gallium nitride, +1% uniaxial strain along [1-100] / WC / volume 11 Å³ per atom [measured: unstrained GaN (P63mc): volume 11.52 Å³/atom (diffraction)]
NbSeTe (#187) / rev-vdW-DF2 / volume 24 Å³ per atom
TaZrC$_{2}$ (#25), -1.5% biaxial strain in the (001) plane / PBEsol / volume 12 Å³ per atom
Eu2TeSe (R-3m) / PBE / volume 31 Å³ per atom
TaMoCN (Cm) / PBEsol / volume 10 Å³ per atom
ordered CuIn$_{0.5}$Ga$_{0.5}$O$_{2}$ (#12), at 5 GPa / r2SCAN / volume 12 Å³ per atom
L12 lanthanum tristannide (#221) / r2SCAN / volume 28 Å³ per atom [measured: volume 27.17 Å³/atom (diffraction)]
PtGe$_{3}$Se$_{3}$Te (#123), +1% uniaxial strain along [110] / PET-OMAD-S (machine-learned potential) / volume 21 Å³ per atom
ordered Ta$_{0.5}$Nb$_{0.5}$C (#12), +0.8% uniaxial strain along [001] / r2SCAN / volume 11 Å³ per atom
AlInO$_{3}$ (#161), +1% biaxial strain in the (0001) plane / PBE / volume 11 Å³ per atom
MnP-type nickel germanide / r2SCAN / volume 13 Å³ per atom [measured: volume 13.40 Å³/atom (diffraction)]
magnesium metasilicate (#161) / MACE-MPA-0 (machine-learned potential) / volume 9 Å³ per atom [measured: MgSiO3 (Pbca): volume 10.41 Å³/atom (diffraction)]
InGaAl2N4 (Cm), +1.2% uniaxial strain along [010] / SevenNet-l3i5 (machine-learned potential) / volume 12 Å³ per atom
PbSi$_{3}$Ge$_{4}$ (#156) / PET-OMat-S (machine-learned potential) / volume 24 Å³ per atom
NbPbLaKO$_{6}$ (#216), at 2.5 GPa / PET-OMat-S (machine-learned potential) / volume 15 Å³ per atom
GaAl5As6 (P3m1) / SevenNet-0 (machine-learned potential) / volume 24 Å³ per atom